Simulation summary

Q: What does GGA-PBEsol give for a nanosheet of H2FeO2 (both in-plane lattice constants changed by +1%) (remark: without LO-TO splitting)?
A: The highest optical phonon frequency at Γ is 3671 cm⁻¹.

Q: What does Stillinger-Weber (force field) give for ordered Cd0.25Zn0.75Se0.25Te0.75 [P3m1] (external pressure of 4.5 GPa) (remark: without LO-TO splitting)?
A: The highest optical phonon frequency at Γ is 320 cm⁻¹.

Q: What does GGA-PBEsol give for ZrGeSi2O8 [Cmm2] (remark: without LO-TO splitting)?
A: The highest optical phonon frequency at Γ is 874 cm⁻¹.

Q: What does SevenNet-l3i5 (machine-learned potential) give for KB3C5 [Amm2] (remark: without LO-TO splitting)?
A: The highest optical phonon frequency at Γ is 1352 cm⁻¹.

Task: estimate the GGA-PBEsol result for WC-type MoP (-2% strain applied along the [11-20] axis) (remark: without LO-TO splitting).
Answer: highest optical phonon frequency at Γ 418 cm⁻¹
Measurements on unstrained MoP (P-6m2) find a highest zone-centre phonon of 409 cm⁻¹ (single crystal, Raman at room temperature).

Q: What does CHGNet 0.3.0 (machine-learned potential) give for SiGe [P-6m2] (remark: without LO-TO splitting)?
A: The highest optical phonon frequency at Γ is 353 cm⁻¹.
Experiment gives Si0.5Ge0.5 (diamond-type random alloy, Fd-3m) a highest zone-centre phonon of 490 cm⁻¹ (film, 300 K, Raman scattering).

Task: estimate the SevenNet-l3i5 (machine-learned potential) result for AuSbSeTe [P3m1] (on the lattice of AgSbSeTe) (remark: without LO-TO splitting).
Answer: highest optical phonon frequency at Γ 137 cm⁻¹

Q: What does GFN1-xTB (tight binding) give for MoSSe [P-6m2] (external pressure of 3 GPa) (remark: doubtful: it relaxed to a cell whose proportions differ from the given one's by over 8%; without LO-TO splitting)?
A: The highest optical phonon frequency at Γ is 400 cm⁻¹.
Measurements on MoSSe (Janus 2H-type monolayer, P3m1) find a highest zone-centre phonon of 441 cm⁻¹ (monolayer, 298 K, Raman).